Calculated properties

formula	space group	system	theory	remark	magnetic moment per atom [μ_B/atom]	expt.
indium vanadium selenide (InVSe4)	Cmmm	pressurized to 5 GPa	DFT-r2SCAN	-	0.10	-
hafnium niobium titanium oxide (HfNb2TiO8)	Pmm2	-	optB88-vdW	-	0.04	-
BaFe2PbO6	P4/mmm	-	MS2	-	0.73	-
AgMnO6Si2	C2/c	-	PBE+U	-	0.40	-
La2FeNiGa4 intermetallic	Amm2	(001) biaxial strain, ε_∥ = +3.6%, ε_⊥ = 0	vdW-DF-C09	-	0.27	-
zirconium vanadium nitride (ZrVN2)	Pmmm	-	DFT-PBE	-	0.00	-
MoReS4	P-6m2	at 1 GPa	r2SCAN+rVV10	-	0.14	-
scandium chromium aluminum germanide (ScCr6AlGe5)	P-6m2	-	DFT-PBE	-	0.00	-
Fe2Co3Ni3 intermetallic	Fmmm	under uniaxial strain of -4.5% in the [010] direction	DFT-PBEsol	-	1.47	-
Cl2MnS4Sc2	I4/mmm	[110], [001] shear strain component = +0.75%	PW91	-	0.33	-
MnCoB2	Pmn21	+1% uniaxial strain along [100], other dimensions held	DFT (LDA)	-	0.49	unstrained Co0.5Mn0.5B (alloy, Pnma): saturation moment per atom 0.4245 μB (VSM)
Mn3Al intermetallic	I4/mmm	-	DFT-PBEsol	-	0.34	-
cesium nickel chloride (CsNiCl3)	P6_3/mmc	-	r2SCANh	-	0.40	-
FeCo intermetallic	Pm-3m	in the unit cell of BeCo	DFT-PBE	-	2.00	unstrained FeCo (phase not stated): saturation moment per atom 2.4 μB (293 K)
iron cobalt oxide (FeCoO4)	-	nanosheet, ε_biax = +4% in plane	DFT (LDA)	-	0.31	-
Pt3Pd2Ni2 intermetallic	R3m	-	PW91	-	0.37	-
L11 CoPt	R-3m	-	DFT-PBEsol	-	1.06	CoPt (tetragonal, P4/mmm): saturation moment per atom 1.18 μB
CdFeNbO5	C2/c	-	DFT-r2SCAN	-	0.00	-
Fe3CoPt4Ni4 intermetallic	Pmm2	under uniaxial strain of -1% in the [100] direction	DFT-PBE	-	1.25	-
Cr2F5	C2/c	-	DFT-PBEsol	-	1.00	-
FePt2Ni intermetallic	Pmmm	-	revPBE	-	1.09	-
CsCl-type iron monoaluminide	-	under biaxial strain of -2% in the (110) plane	DFT-PBE	-	0.35	-
MnFePtNi intermetallic	Pmm2	under biaxial strain of +1% in the (010) plane	DFT-PBE	doubtful	0.00	-
Y2Mn2O7	Fd-3m	spins alternating (001) planes	DFT-PBE	-	0.00	Y2Mn2O7 (Fd-3m): saturation moment per atom 0.4818 μB (powder, 5 K, magnetization versus field)